Computed values

With vdW-DF-cx, we obtain for corundum-type Ti2O3 [R-3c] an E_form of -3.06 eV per atom. Experimentally, it has a formation enthalpy of -1521 kJ/mol (298 K, Kubaschewski thermochemical tables).
Calculations on B2 cesium iodide with DFT-PBE yield a bulk modulus B0 of 10 GPa. When CsI (Pm-3m) is measured, the bulk modulus is 12.6 GPa (CsCl type, 286 K, adiabatic, from single-crystal constants, ultrasonic pulse).